Crystal	Symmetry	Functional	Atomic volume [Å³/atom]	experiment
orthorhombic CeAc3N4 (cerium actinium nitride)	Pmn2_1	r²SCAN	20.2	-
C2H2F3KO4S	P21/c	r2SCAN+rVV10	13.2	volume = 13.96 Å³/atom (130 K, diffraction)